Calculated properties

- C15 yttrium dialuminide: GGA-PBE volume per atom 20 Å^3/atom
- cubic BaSrZrTiO6 (space group F-43m, no. 216), (001) biaxial strain, ε = -2%: B3LYP calculated bandgap 4.3 eV
- tetragonal PdSi2 (space group I4/mcm, no. 140): SevenNet-0 (machine-learned potential) lowest zone-center optical phonon frequency (negative if imaginary) -144.1 1/cm
- V2CrTa3C6 (space group C2/m), +2.4% biaxial strain in the (100) plane, other dimensions held: GGA-PBEsol magnetic moment per atom 0.1 μ_B/atom
- 1T-niobium diselenide (space group P-3m1, no. 164), (0001) biaxial strain, ε = -3%: r2SCAN+rVV10 electronic DOS in a window of about ±0.2 eV centered on the Fermi energy 0.511 states/eV per atom, mean magnitude of the group velocity on the Fermi surface 5.417 10⁵ m/s, strain-induced change in total energy 19.78 meV atom⁻¹, mean biaxial stress (tension positive) -5.176 GPa
- SnGeSSe, freestanding sheet, uniaxial Δa/a_0 = +2%, with a the shortest lattice vector: GGA-PBEsol unit-cell edge length a 4.036 Å, b-axis length 4.107 Å, mean NN distance 2.537 Å, geometric thickness (center to center of the outermost atoms) 8.108 Å, minimum distance from Ge to its nearest neighbors 2.386 Å, distance from germanium to the furthest atom in its first coordination sphere 2.667 Å
- double perovskite Ba2NiMoO6 (space group Fm-3m, no. 225): PBE+U magnetic moment per atom 0.2 μ_B/atom
- tetragonal Pb2In (space group I4/mmm, no. 139): GGA-PBEsol lowest zone-center optical phonon frequency (negative if imaginary) 66.39 1/cm
- tetragonal BaSrIrO4 (space group I4mm, no. 107), (001) biaxial strain, ε = -3%: GGA-PBEsol electronic DOS in a window of about ±0.2 eV centered on the Fermi energy 0.494 states/eV per atom, mean biaxial stress (tension positive) -12.26 GPa
- MoSeTe, sheet, +1.5% uniaxial strain along a shortest lattice vector: PET-OMAD-S (machine-learned potential) strain-induced change in total energy 2.092 meV atom⁻¹, uniaxial stress as force per unit width (positive for tension) 1.356 N/m
- tetragonal LiAsSe2 (space group P4/mmm, no. 123): r2SCAN meta-GGA (remark: doubtful) electronic DOS in a window of about ±0.2 eV centered on the Fermi energy 0.151 states/eV per atom, mean magnitude of the group velocity on the Fermi surface 3.700 10⁵ m/s
- tetragonal lithium hexafluoroplatinate(IV) (space group P4_2/mnm, no. 136): GGA-PBE (remark: doubtful) harmonic mean of the directional hole effective masses 7.468 m_0
- orthorhombic HfTi3N4 (space group Cmmm, no. 65), (100) biaxial strain, ε = +1%: r2SCAN meta-GGA electronic DOS in a window of about ±0.2 eV centered on the Fermi energy 0.412 states/eV per atom, strain-induced change in total energy 3.518 meV atom⁻¹, mean biaxial stress (tension positive) 5.741 GPa
- Ta3As5 (space group Pmmm), at 12 GPa: SCAN electronic DOS in a window of about ±0.2 eV centered on the Fermi energy 0.506 states/eV per atom
- orthorhombic Mg2Hg3O5 (space group Imm2, no. 44): GGA-PBEsol E_form -1.2 eV/atom
- orthorhombic AuScH4 (space group Cmmm, no. 65), keeping the AuGaH4 lattice: PBE+D3(BJ) electronic DOS in a window of about ±0.2 eV centered on the Fermi energy 0.172 states/eV per atom
- α-cristobalite silica: HSE06@PBE calculated E_g^dir 7.373 eV [lab value: SiO2 (P42/mnm): optical gap 8.75 eV (single crystal, 290 K, optical absorption threshold)]
- hexagonal HgBeS2 (space group P6_3mc, no. 186): GGA-PBEsol VRH shear modulus G 28.99 GPa, E_VRH 76.41 GPa, C11 92.14 GPa, C12 45.70 GPa, C13 50.09 GPa
- cubic MnRu2Si (space group Fm-3m, no. 225), keeping the MnCo2Si lattice: SCAN electronic DOS in a window of about ±0.2 eV centered on the Fermi energy 0.447 states/eV per atom, mean magnitude of the group velocity on the Fermi surface 3.684 10⁵ m/s, spin polarization near the Fermi level 96.42 %, maximum site-projected spin moment 2.868 μB
- tetragonal PbGeC2 (space group P-4m2, no. 115), ε_[110] = -2%, uniaxial: PBE+D3 strain-induced change in total energy 3.219 meV atom⁻¹, uniaxial normal stress (compression negative) -3.372 GPa
- NiCuAl2 (space group P4/mmm), +2.4% biaxial strain in the (001) plane: r2SCAN meta-GGA electronic DOS in a window of about ±0.2 eV centered on the Fermi energy 0.244 states/eV per atom, mean magnitude of the group velocity on the Fermi surface 9.105 10⁵ m/s
- rhombohedral Pb3SiS8 (space group R-3m, no. 166), (0001) biaxial strain, ε = +0.8%: PET-MAD-S 1.6 (machine-learned potential) volume per atom 25 Å^3/atom
- orthorhombic TaW3 (space group Cmmm, no. 65): GGA-PBEsol E_form -0.1 eV/atom
- orthorhombic ZrW3Si2Ge2 (space group Pmm2, no. 25): GGA-PBE electronic DOS in a window of about ±0.2 eV centered on the Fermi energy 0.456 states/eV per atom
- AsTaO4 (space group Cmmm): GGA-PBE volume per atom 12 Å^3/atom
- HfO2 (space group Pca21), +2% uniaxial strain along [100]: GGA-PBEsol unit-cell edge length a 5.309 Å, b-axis length 4.967 Å, unit-cell edge length c 5.003 Å, crystal density 10.60 g/cm3, mean NN distance 2.052 Å, minimum distance from Hf to its nearest neighbors 2.024 Å [lab value: unstrained HfO2 (tetragonal, P42/nmc): density 10010 kg/m³, or 10.01 g/cm³]
- La4S5O (space group Cm), -2.4% biaxial strain in the (001) plane: GGA-PBE distance from sulfur to the furthest atom in its first coordination sphere 3.424 Å, relative change in the (001) interplanar spacing 2.691 %
- HfZrSi2O8 (space group C2/m): MACE-MPA-0 (machine-learned potential) E_form -3.0 eV/atom
- trigonal lithium hexafluorostannate (space group P-31m, no. 162), ε_[11-20] = +0.5%, uniaxial: GGA-PBE lowest zone-center optical phonon frequency (negative if imaginary) 165.0 1/cm, direction-averaged optical dielectric constant 2.245, static refractive index n(0) averaged over directions 1.498
- tetragonal NaLaHf2O6 (space group I-42m, no. 121): PET-OMat-S (machine-learned potential) volume per atom 13 Å^3/atom
- rhombohedral CaB2SnO6 (space group R-3, no. 148), (10-10) biaxial strain, ε = -0.5%: CHGNet 0.3.0 (machine-learned potential) volume per atom 11 Å^3/atom [lab value: unstrained CaB2SnO6 (R-3): volume 10.96 Å³/atom (diffraction)]
- GaAlN2 (space group P3m1), +1.5% uniaxial strain along [0001]: PET-OMat-S (machine-learned potential) volume per atom 11 Å^3/atom